Computed values

Compound, Symmetry, Case, Method, Remark, Computed minimum direct band gap [eV], observed
β-gallium monosulfide, -, -, r2SCANh, -, 2.653, "smallest direct gap 2.83 eV (single crystal, 298 K, peak position, possibly excitonic, reflection peak)"
A-type lanthanum sesquioxide, -, -, GW (G0W0 from PBE), -, 5.598, "La2O3 (C-form, Ia-3): optical gap 5.6 eV (film, onset of strong absorption, UV absorption edge)"
ordered Cd0.5Zn0.5Te, "Cm, no. 8", -, GLLB-SC, -, 1.512, -
K3Na3Au6As4, Cm, -, PBE+D3, -, 0.370, -
CaBe2As2, "P-3m1, no. 164", -, HSE06@PBE, -, 2.262, -
Hf2N2O, Cc, -, DFT (PBEsol), -, 2.332, -
InAl2B2N5, "R3m, no. 160", -, r2SCAN meta-GGA, -, 1.363, -
ordered BiAsSe1.5Te0.5S, -, "two-dimensional (2D) nanosheet, keeping the Bi2Sb2Se3TeS2 lattice", DFT (PBEsol), -, 0.683, -
ZnLaScO4, "I4mm, no. 107", -, HSE06 hybrid DFT, -, 3.325, -
Ga4AsN3, "P-43m, no. 215", -, r2SCAN0, "doubtful: the k-mesh, or the interpolation on it, may be too coarse", 0.890, -
CdBiS2Cl, -, two-dimensional (2D) nanosheet, DFT (PBEsol), -, 1.260, -
LaScO3, P3m1, at 12 GPa, r2SCAN meta-GGA, -, 4.476, LaScO3 (Pnma) at ambient pressure: band gap 6.0 eV (onset of optical conductivity)
Al2PAs, R3m, -, PBE0@PBE, -, 3.649, -
ordered Sn0.5Si0.5O2, "Cmmm, no. 65", biaxially strained by +3% in the (010) plane, r2SCAN+rVV10, -, 1.831, -
BiSbS3, -, two-dimensional (2D) nanosheet, GLLB-SC, -, 1.657, -
ordered W0.5Mo0.5O3, "P4mm, no. 99", -, r2SCAN meta-GGA, -, 0.457, -